crystal	symmetry	system	functional	remark	result	observed
GeSiP2	-	free-standing 2D crystal	PBEsol	-	a 3.555 Å; b-axis lattice constant 10.51 Å; average nearest-neighbour interatomic distance 2.295 Å; z_max − z_min of the atomic positions 4.836 Å; average distance from Ge to its 4 nearest neighbors 2.355 Å	-
Na3As-type trisodium antimonide(0001) surface	-	t_film = 4.7 Å	r2SCAN	-	ionization potential 2.8 eV	Na3Sb (P63/mmc): ionisation energy = 3.1 eV (film, photoelectric threshold energy, photoemission threshold)
Zr2CN(110) surface	No. 123	t_film = 13.8 Å	PET-MAD-S 1.6 (machine-learned potential)	-	specific surface energy 1.6 J/m^2	-
BiSbS2Te	No. 8	-	PET-MAD-S 1.6+D3(BJ) (machine-learned potential)	-	volume 28 Å³/atom	-
FeB-type titanium monosilicide(100) surface	No. 62	t_film = 12.9 Å	PBE	-	average DOS within approximately ±0.2 eV of the Fermi level 0.530 states/eV per atom	-
tin monocarbide	-	free-standing 2D crystal	PBE+SOC	-	electron affinity 3.4 eV	-
2H-zinc monosulfide	-	V_Zn⁰ center, biaxially strained by -0.5% in the (0001) plane, supercell of 36 atoms, zinc-rich	PET-OMat-S (machine-learned potential)	-	ΔE_f 4.0 eV	-
Sr6In12PbAs11	No. 157	-	PBEsol	doubtful	maximum local spin moment 0.040 Bohr magnetons	-
HgZnSeTe(11-20) surface	No. 156	t_film = 8.6 Å	PBEsol	-	ionization potential 5.4 eV	-
TiTaAl6	No. 65	Mg_Ti center, sublattice concentration 1/4	PBEsol	-	average DOS within approximately ±0.4 eV of the Fermi level 0.305 states/eV per atom	-
SiGe	No. 156	-	PBE	-	computed largest gap near E_F 0.293 eV; computed electronic gap between occupied and empty levels 0.293 eV	Si0.5Ge0.5 (alloy, amorphous): optical gap = 1.45 eV (film, hydrogenated a-Si,Ge:H, about 50 at.% Ge, glow discharge, Tauc plot)
Si3C2Sn	No. 156	-	r2SCAN	-	formation energy per atom 0.5 eV atom⁻¹	-
Y4SeSTe4(100) surface	No. 44	t_film = 6.7 Å	r2SCAN	-	electron affinity 3.5 eV	-
CrWMo2As4I4	-	free-standing 2D crystal	revPBE	-	average DOS within approximately ±0.4 eV of the Fermi level 0.491 states/eV per atom; spin polarization near the Fermi level 8.92 %; maximum local spin moment 1.075 Bohr magnetons	-
MoAl5	No. 182	Al_Mo⁰ center, 48-atom supercell	LDA	-	average DOS within approximately ±0.4 eV of the Fermi level 0.283 states/eV per atom	-
α-beryllium dichloride	No. 72	-	r2SCAN+D3(BJ)	-	a 5.144 Å; b-axis lattice constant 9.683 Å; c-axis lattice parameter 5.201 Å	a = 5.285, b = 9.807, c = 5.227 Å (diffraction, on the paper's own axes)